Calculated properties

formula  space group  method  remark  result  experiment
C15 HfZn2  Fd-3m  r2SCAN+rVV10  -  a-axis lattice constant 7.257 Å  a = 7.32 Å (diffraction)
In4(P2S6)3  P21/c  HSE06+D3  -  theoretical bandgap energy 2.7 eV  -
GdAl2  Fd-3m  LAK  -  spin moment at the Gd site 7.28 Bohr magnetons  -
MnP-type PdGe  Pnma  HSE06  -  a-axis lattice constant 5.811 Å; b-axis lattice constant 3.446 Å; c-axis lattice parameter 6.364 Å  a = 5.782, b = 3.481, c = 6.259 Å (diffraction, on the paper's own axes)
orthorhombic heptachromium tricarbide  -  BEEF-vdW  -  volume 9 A^3/atom  volume = 9.63 Å³/atom (diffraction)
Au₂HfAl  Fm3̄m, no. 225  OFR2  -  volume 17 A^3/atom  -
hexagonal close-packed zirconium  -  LAK  -  volume 25 A^3/atom  volume = 23.28 Å³/atom (diffraction)
Ti2SnC MAX phase  P63/mmc  HSE06  -  bulk modulus 148 GPa  bulk modulus = 152 GPa (211 MAX phase, hexagonal, powder, 300 K, high-pressure synchrotron XRD in DAC)
delta-niobium mononitride  -  RPBE  -  shear modulus (isotropic average) 122 GPa; isotropic Young's modulus 322 GPa; ν_iso 0.318; elastic modulus C11 632 GPa; elastic modulus C12 126 GPa; elastic modulus C13 126 GPa  shear modulus = 165 GPa (Voigt average of elastic constants measured by neutron scattering), Young's modulus = 360 GPa (cubic, 298 K), Poisson's ratio = 0.26 (sound velocity), C11 = 608 GPa (295 K, neutron scattering), C12 = 134 GPa (295 K, neutron scattering)
hexagonal close-packed technetium  -  r2SCAN0  -  volume 14 A^3/atom  volume = 14.30 Å³/atom (diffraction)
perovskite potassium nickel trifluoride  Pm3̄m, no. 221  BLYP  in its own antiferromagnetic order  total magnetic moment per atom 0.0 μB per atom  -
alpha-magnesium antimonide  -  HSEsol  -  a-axis lattice constant 4.540 Å; c-axis lattice parameter 7.161 Å  a = 4.562, c = 7.229 Å (trigonal, CaAl2Si2-type, 299.45 K, synchrotron powder XRD)